monoclinic PbSi<sub>5</sub>N<sub>8</sub> (No. 6), using the GeSi<sub>5</sub>N<sub>8</sub> cell parameters by HSE06@PBE => calculated smallest direct gap 3.166 eV
rhombohedral ordered Si<sub>0.5</sub>Ge<sub>0.5</sub> (No. 166) by r²SCAN => calculated smallest direct gap 0.699 eV
tetragonal BST50 (BaSrTi<sub>2</sub>O<sub>6</sub>) (No. 123) by PBE0 => calculated smallest direct gap 4.073 eV; vs lab value: BaSrTi2O6 (alloy, Pm-3m): smallest direct gap = 3.96 eV (film, optical transmittance)
trigonal GeYSb<sub>3</sub>Te<sub>7</sub> (No. 156) by HSE06@PBE => calculated smallest direct gap 0.663 eV
Hf2Si2SO7 (Cm), +1.8% shear strain between [100] and [010] by PBE => calculated smallest direct gap 3.686 eV
trigonal Ga<sub>5</sub>AlN<sub>6</sub> (No. 156), (0001) in-plane biaxial strain of -1.2% by GW (G0W0 from PBE) => calculated smallest direct gap 3.481 eV
anatase titania (No. 141), uniaxially strained by +2% along [001] by HSE06 => calculated smallest direct gap 4.016 eV; vs lab value: unstrained TiO2 (anatase, I41/amd): smallest direct gap = 3.98 eV (experiment quoted from earlier work)
Ag3CuS2 (Ibam) by PBEsol => calculated smallest direct gap 1.331 eV; vs lab value: Ag3CuS2 (jalpaite, I41/amd): band gap = 1.05 eV (298 K, direct)
rhombohedral Al<sub>2</sub>NP (No. 160) by PBEsol0 => calculated smallest direct gap 0.816 eV
cubic cesium lead tribromide (No. 221) by HSE06+D3(BJ) => calculated smallest direct gap 2.091 eV
rhombohedral LiCuCl<sub>2</sub> (No. 166), external pressure of 3 GPa by PBE => calculated smallest direct gap 2.282 eV
rhombohedral GaAlO<sub>3</sub> (No. 155), sheared by +1.5% between the [11-20] and [1-100] axes by PBEsol => calculated smallest direct gap 3.980 eV; vs lab value: GaAlO3 (alloy, R-3c): band gap = 6.45 eV (film, XPS energy-loss onset)
trigonal ordered CdS<sub>0.5</sub>Se<sub>0.5</sub> (No. 156) by HSE06@PBE => calculated smallest direct gap 1.587 eV
B3 aluminium phosphide by PBE+D3(BJ) => calculated smallest direct gap 3.515 eV; vs lab value: smallest direct gap = 3.62 eV (zincblende, 300 K, excitonic gap, photoluminescence)
SnGeS4 (P-3m1), on the lattice of SnGeSe4 by HSE06 => calculated smallest direct gap 1.570 eV
BAlP2 (P3m1) by PBE0@PBE => calculated smallest direct gap 2.777 eV